As measured, BaCl2 (Fm-3m) has a = 7.34 Å (fluorite). As measured, BaCl2 (Pnma) has a density of 3.9 g/cm³ (298 K). According to PBEsol, cubic BaCl2 has a density of 3.670 g/cm³, a mean distance to the nearest neighbour of 3.128 Å, a lattice constant a of 7.223 Å and a mean distance from the Ba site to its 8 nearest neighbours of 3.128 Å.
At the r²SCAN+rVV10 level, hexagonal TaWS4 in #187 shows a density of states within about 0.2 eV of the Fermi level of 0.374 states/eV per atom.
According to LDA, monoclinic Li3TaNb2O9 in #8 has a formation energy of -2.9 eV/atom.
At the LDA level, Hf2TaTiN4 in Cmmm shows a density of states within about 0.2 eV of the Fermi level of 0.392 states/eV per atom.
At the Tersoff (force field) level, orthorhombic ordered Ge0.25Si0.75 in #42 ((100) plane strained biaxially by -2%) shows a volume of 21 Å³/atom.
At the HSE06 level, double perovskite Ba2FeMoO6 in Fm-3m (remark: doubtful) shows a calculated band gap of 0.0 eV.
According to SevenNet-0+D3(BJ) (machine-learned potential), trigonal LaLuO3 in #156 (remark: without LO-TO splitting) has a highest zone-center phonon frequency of 521 cm-1.
According to PBEsol, Fe2Co in R32 (-0.75% biaxial strain in the (0001) plane) (remark: doubtful) has an energy relative to the unstrained cell of 2.521 meV/atom.
In experiments on unstrained SiO2 (P3221), the volume is 12.56 Å³/atom (298 K, diffraction). At the LDA level, beta-cristobalite SiO2 in #122 ((001) plane strained biaxially by +1%) shows a volume of 15 Å³/atom.
According to r²SCAN, Ni4CuIn5 in P4/m has a formation energy of -0.1 eV/atom.
According to r²SCAN+rVV10, trigonal AuCu5Sn6 in #164 has a density of states within about 0.4 eV of the Fermi level of 0.307 states/eV per atom.
According to SevenNet-0 (machine-learned potential), hexagonal La2Ni4Zn3Ge3 in #191 (+2.4% biaxial strain in (0001), no Poisson relaxation) has an energy relative to the unstrained cell of 15.04 meV/atom and a mean in-plane stress, positive in tension of 5.523 GPa.